According to PBE+D3, Mg3N2O8 (P21/c, no. 14) (-2% uniaxial deformation along [001]) has a conduction-band effective mass of 0.50 m0. At the r2SCAN level, GeSi11 (P-4m2, no. 115) (remark: doubtful) shows a conduction-band effective mass of 0.26 m0. According to PBEsol, O4TiZr (Pc, no. 7) ((010) plane strained biaxially by -3.6%) has a conduction-band effective mass of 2.04 m0. According to LDA, HfO5W (Pmn21, no. 31) has a conduction-band effective mass of 0.73 m0. According to PBE+D3(BJ), AlGa3O6 (Cm, no. 8) ((010) plane strained biaxially by +1%) has a conduction-band effective mass of 0.27 m0. At the PBE level, GaInO4Zn (R3m, no. 160) (-3% uniaxial deformation along [0001]) shows a conduction-band effective mass of 0.20 m0. Measurements on unstrained GaInO4Zn (R-3m) find an electron mass of 0.2 m_e (Seebeck coefficient against carrier density). According to PBE, O2Si (Ima2, no. 46) ((001) plane strained biaxially by +1.6%) has a conduction-band effective mass of 1.02 m0. Measurements on O2Si (amorphous) find an electron mass of 0.5 m_e (film, tunnelling effective mass, thermally grown thin oxide, Fowler-Nordheim tunnelling). At the PBE level, S8Sn3Zr (R-3m, no. 166) (-2% uniaxial deformation along [0001]) shows a conduction-band effective mass of 0.47 m0. At the r2SCAN level, ScInN2 (Pmn21) shows a conduction-band effective mass of 0.35 m0. At the LDA level, AlIn2PSb2 (I-4m2, no. 119) (remark: doubtful: the gap is so narrow that the bands may be inverted) shows a conduction-band effective mass of 0.03 m0. At the r2SCAN level, CaKO6TaZr (F-43m, no. 216) shows a conduction-band effective mass of 0.49 m0. According to r2SCAN+rVV10, SnPtS4 (P-3m1) has a conduction-band effective mass of 0.41 m0. According to GFN1-xTB (tight binding), WMoS4 (Pm) (remark: doubtful) has a conduction-band effective mass of 0.78 m0. According to PBEsol, SiGe5N8 (I-4) has a conduction-band effective mass of 0.26 m0. At the optB88-vdW level, MoSe4W (Pmma, no. 51) shows a conduction-band effective mass of 0.70 m0. According to RPBE, CaSO4 (F-43m) (-2% uniaxial strain along [111]) has a conduction-band effective mass of 0.71 m0. At the PBE level, GeN8Si5 (Pm, no. 6) (-1% uniaxial deformation along [100]) shows a conduction-band effective mass of 0.46 m0. At the PBEsol level, AlInP2 (P3m1, no. 156) shows a conduction-band effective mass of 0.36 m0. At the WC level, MgSe2Zn (R3m, no. 160) shows a conduction-band effective mass of 0.13 m0. According to PBE, GaN8ScY6 (C2/m, no. 12) (+1% uniaxial deformation along [001]) has a conduction-band effective mass of 0.22 m0. According to revPBE+D3(BJ), MgCd3S2Se2 (Amm2) has a conduction-band effective mass of 0.14 m0. At the PBEsol level, HgMg2STe2 (P3m1, no. 156) shows a conduction-band effective mass of 0.07 m0. At the RPBE level, Al2In2N5Y (Cm, no. 8) (uniaxial strain ∥ [010]: +2%, transverse dimensions constant) shows a conduction-band effective mass of 0.22 m0. At the PW91 level, GaN6Sc2Y3 (P3m1, no. 156) ((11-20) plane strained biaxially by +1.6%) shows a conduction-band effective mass of 0.24 m0.